Formula, Symmetry, System, Functional, Remark, Result, experiment
LiBa3Ru2O9, P63/mmc, "Mo substituting for Ru, 1 in 4", GGA-PBE, not the ground state, "cell length a 5.844 Å; unit cell dimension c 14.36 Å; ⟨d_NN⟩ (dopant site, 6-fold coordination) 1.954 Å; relative change in volume per atom 0.788 %", -
2H-SiC, P6_3mc, -, GGA-PBE, -, cell length a 3.091 Å; unit cell dimension c 5.072 Å; mass per unit volume 3.174 g/cm^3; mean NN distance 1.892 Å; mean Si–neighbor distance (4 nearest neighbors) 1.896 Å, "a = 3.081, c = 5.039 Å (α, wurtzite), density = 3.2 g/cm³ (2H wurtzite, single crystal, X-ray density, X-ray diffraction)"
MgCd2ZnS4, P3m1, "neutral S vacancy (next to 1 Cd and 3 Zn), 32 atoms per supercell", GGA-PBEsol, -, computed widest DOS gap near the Fermi level E_F 1.381 eV; computed energy separation between the highest filled and lowest empty states 1.381 eV, -
CaCdF4(11-20) surface, R-3m, film 7.6 angstroms in thickness, PBE+D4, -, EA 3.23 eV, -
Fe4AlGeO8, F-43m, -, GGA-PBE, doubtful: it includes the strain energy of another functional's geometry, formation energy from the elements -1.53 eV per atom, -
Al3AsSb2, Imm2, "neutral Al vacancy (next to 2 As and 2 Sb), 30-atom cell, from the pure elements", MACE-MPA-0+D3(BJ) (machine-learned potential), -, formation energy E_f 1.95 eV, -
orthorhombic perovskite YScO3(100) surface, -, film 11.5 angstroms in thickness, GGA-PBE, -, VBM depth below vacuum 5.86 eV, -
Zn4SSeTe2, Pmm2, -, Stillinger-Weber (force field), -, bulk modulus 81 GPa, -
Cu4Al3(11-20) surface, R-3m, film 6.7 angstroms in thickness, r²SCAN, -, DOS near E_F (about ±0.2 eV) 0.314 states/eV per atom, -
HfTiO4, I-4m2, "Nb at the Hf position, sublattice concentration 1/5", GGA-PBEsol, -, "cell length a 3.882 Å; unit cell dimension c 9.951 Å; ⟨d_NN⟩ (dopant site, 6-fold coordination) 1.977 Å; relative change in volume per atom -0.533 %", -
skippenite (Bi2Se2Te), R-3m, -, r²SCAN, -, computed energy band gap 0.81 eV, "Bi2Se2Te (alloy, R-3m): band gap = 0.25 eV (ARPES at 10-80 K)"
Co2FeAl, Fm-3m, "(110) surface, 4.0 Å film", GGA-PBEsol, -, total magnetic moment per atom 1.23 μ_B/atom, -
MnP-type PdSn(001) surface, -, film 9.4 angstroms in thickness, GGA-PBEsol, -, DOS near E_F (about ±0.2 eV) 0.541 states/eV per atom, -
PtPd3Si2Ge2, Cmc21, -, LAK, -, DOS near E_F (about ±0.4 eV) 0.256 states/eV per atom, -
TaNbC2(10-10) surface, P-3m1, film 13.5 angstroms in thickness, r²SCAN+SOC, doubtful: it includes the strain energy of another functional's geometry, γ_surf 2.16 J/m2, -
NiTi2(111) surface, Fm-3m, film 6.7 angstroms in thickness, GGA-PBE, -, DOS near E_F (about ±0.2 eV) 1.942 states/eV per atom, -